Simulation summary

MoPt3 (P63/mmc) by r²SCAN+rVV10 → average volume per atom 15 Å3/atom
K2Cu2Si3C (I4mm) by r2SCAN → average volume per atom 34 Å3/atom
Fe3Pt6MnNi2 (C2/m) by r²SCAN+rVV10 (remark: not the ground state) → average volume per atom 14 Å3/atom
Y3RhPd2Sn3 (P-62m) by PBEsol → average volume per atom 21 Å3/atom
BaMg3Ga2 (C2/m) by MACE-MPA-0 (machine-learned potential) → average volume per atom 26 Å3/atom
ScZrTi2P2 (I4mm) by PBEsol → average volume per atom 16 Å3/atom
NaAg2PS4 (I-42m) by PBEsol → average volume per atom 22 Å3/atom
MnAlSi (P4/nmm) by PET-OMat-S (machine-learned potential) → average volume per atom 14 Å3/atom
Pd5HgSe (P4/mmm) by PBEsol → average volume per atom 16 Å3/atom
KInGe2O6 (C2/c) by r2SCAN → average volume per atom 13 Å3/atom
Rb2MoO2S2 (C2/c) by PBEsol → average volume per atom 25 Å3/atom
PbSnSTe (Pmm2) by MS2 → average volume per atom 29 Å3/atom
RhAgCu5Ta (P4/mmm) by PET-OMAD-S (machine-learned potential) (remark: doubtful: the cells may differ in a second way, such as a distortion that only some of them made, so their differences needn't come from the stated change) → average volume per atom 13 Å3/atom
CrB-type ScGa by PBEsol → average volume per atom 19 Å3/atom [measured: volume = 19.98 Å³/atom (diffraction)]
TaNb3Se8 (P-3m1) by HSE06+D3(BJ) → average volume per atom 20 Å3/atom
Sr2TeSe5 (Cmm2) by HSE06 → average volume per atom 27 Å3/atom